{"compound": "MoS₂Se₂Ta", "space_group": "P-6m2, No. 187", "method": "PBEsol", "D(E) averaged from about 0.2 eV below to about 0.2 eV above E_F [states/eV per atom]": 0.504}
{"compound": "AlB2-type Si₂Y", "method": "r2SCAN", "cell volume per atom [A^3/atom]": 19.1, "measured": "volume = 17.71 Å³/atom (diffraction)"}
{"compound": "B₂CoPd", "space_group": "Amm2, No. 38", "method": "r2SCAN", "cell volume per atom [A^3/atom]": 9.0}
{"compound": "rock-salt BaO", "method": "HSE06+BSE", "index of refraction at 589 nm (excitons included)": 2.178, "measured": "refractive index = 1.98 (rock-salt, at 589 nm)"}